DFT results

1. AlIn2P2As (space group P3m1): PET-OMat-S (machine-learned potential) elastic constant C44 28.36 GPa
2. C14 Mg2Y: LAK (remark: doubtful: it includes the strain energy of another functional's geometry) formation energy -0.14 eV per atom; vs observed: formation enthalpy = -36.01 kJ/mol, or -0.1244 eV/atom (calorimetry)
3. Ni3Y (space group Pm-3m): GGA-PBEsol elastic constant C12 105.7 GPa, elastic constant C44 71.69 GPa, largest spin moment on one atom 0.108 μB, Poisson's ratio (Hill average) 0.309, longitudinal speed of sound in a polycrystal 5.160 km/s, transverse speed of sound in a polycrystal 2.712 km/s; vs observed: Ni3Y (R-3m): ordered moment = 0.073 μB (for Ni, neutron diffraction)
4. Ga4SbP3As2 (space group Cm), -2% biaxial strain parallel to (001): SevenNet-0 (machine-learned potential) (remark: doubtful: it relaxed to a cell whose proportions differ from the given one's by over 8%) volume 22.7 Å³ per atom
5. WSnO5 (space group Pm): PET-OMat-S (machine-learned potential) lowest optical phonon at the zone centre (negative if imaginary) 52.28 cm⁻¹
6. SnS2 (space group I4/m): MACE-MPA-0 (machine-learned potential) (remark: doubtful: it includes the strain energy of another functional's geometry) formation energy -0.29 eV per atom; vs observed: SnS2 (P-3m1): formation enthalpy = -154 kJ/mol, or -0.532 eV/atom (298 K)
7. TiO2 (space group P3_221): GGA-PBEsol volume 19.7 Å³ per atom; vs observed: TiO2 (P42/mnm): volume = 10.41 Å³/atom (diffraction)
8. RbLi2PbSe4 (space group I4mm): PET-OMat-S (machine-learned potential) (remark: without LO-TO splitting) highest zone-center phonon 419 cm⁻¹
9. InAg2Mg (space group Fm-3m), -4.5% uniaxial strain parallel to [111]: PBE+D3 (remark: doubtful) energy relative to the unstrained cell 16.46 meV/atom
10. B4N3P (space group P3m1): MS2 (remark: doubtful: it includes the strain energy of another functional's geometry) formation energy -0.66 eV per atom
11. In4Te2SeS (space group P3m1): PBE+D3(BJ) lattice constant a 4.159 Å, lattice constant c 16.78 Å, density 5.453 g/cm³, mean distance to the nearest neighbour 2.723 Å
12. TiSiC2 (space group P3m1), +1.2% biaxial strain in the (0001) plane: GGA-PBE strain normal to the (0001) plane -1.396 %
13. Zr3Si3N8 (space group R3), -0.5% uniaxial strain parallel to [0001]: GGA-PBE electron effective mass 0.96 electron masses
14. MnSbTe3 (space group C2/m): LDA (remark: doubtful) density of states within about 0.2 eV of the Fermi level 0.365 states/eV per atom
15. hexagonal FeTe, -1% uniaxial strain parallel to [0001]: PBE+rVV10L magnetic moment 0.75 μB per atom
16. PbSnBi2 (space group R3m): optB88-vdW (remark: doubtful: it includes the strain energy of another functional's geometry) formation energy 0.14 eV per atom
17. NbTi2HfSi8 (space group Amm2), +1.5% biaxial strain parallel to (001): GGA-PBEsol longest distance from Hf to its first shell of neighbours 2.881 Å, strain normal to the (001) plane -1.148 %
18. GeSiCSn (space group Pmm2), at 10 gigapascals: RPBE density of states within about 0.2 eV of the Fermi level 0.250 states/eV per atom, mean Fermi velocity 8.803 10⁵ m/s
19. InF3 (space group R-3c), at 10 gigapascals: r²SCAN lattice constant a 4.828 Å, density 5.831 g/cm³, mean distance to the nearest neighbour 2.052 Å, shortest distance from F to its first shell of neighbours 2.052 Å, longest distance from F to its first shell of neighbours 2.052 Å, change in volume -16.23 %; vs observed: InF3 (R-3c) at ambient pressure: a = 5.41, c = 14.377 Å (diffraction); InF3 (hexagonal, R-3c) at ambient pressure: density = 4.39 g/cm³ (298 K)
20. Zn5S2SeTe2 (space group R3m): Stillinger-Weber (force field) lowest optical phonon at the zone centre (negative if imaginary) 42.68 cm⁻¹
21. CoScB4 (space group Pbam): GGA-PBE largest spin moment on one atom 0.000 μB
22. Sb2S3, sheet, strained +0.5% along both in-plane axes: GGA-PBEsol calculated smallest direct gap 0.934 eV
23. W3NbS7Se (space group Pm), +1.5% uniaxial strain parallel to [010]: vdW-DF2 calculated band gap 0.00 eV
24. TaAs (space group I4_1md): GGA-PBE (remark: without LO-TO splitting) highest zone-center phonon 251 cm⁻¹; vs observed: highest zone-centre phonon = 260.9 cm⁻¹ (non-centrosymmetric body-centred tetragonal, single crystal, 300 K, polarized Raman scattering)
25. LiNaSe (space group F-43m), -1.5% biaxial strain parallel to (001): GGA-PBE calculated band gap 2.56 eV
26. delta-WN (space group P-6m2), on the lattice of WC: PET-OMat-S (machine-learned potential) lowest optical phonon at the zone centre (negative if imaginary) 351.3 cm⁻¹
27. InBSb2 (space group P-4m2), +2% biaxial strain parallel to (001): PET-OMAD-S (machine-learned potential) (remark: without LO-TO splitting) highest zone-center phonon 477 cm⁻¹
28. SnAg2BaS4 (space group I222): SevenNet-l3i5 (machine-learned potential) volume 26.2 Å³ per atom; vs observed: volume = 24.78 Å³/atom (diffraction)
29. Mo2PTe2 (space group R-3m): LDA (remark: doubtful: it includes the strain energy of another functional's geometry) formation energy -0.22 eV per atom
30. CdZn4S5 (space group P3m1): GGA-PBEsol lattice constant a 3.839 Å, lattice constant c 31.77 Å, density 4.375 g/cm³, mean distance to the nearest neighbour 2.337 Å
31. willemite-II Si3N4 (space group I-43d), at 8 gigapascals: GGA-PBEsol volume 9.3 Å³ per atom; vs observed: Si3N4 (P63/m) at ambient pressure: volume = 10.40 Å³/atom (295 K, diffraction)
32. MnMgTe2 (space group P3m1): LDA (remark: not the ground state) formation energy -0.19 eV per atom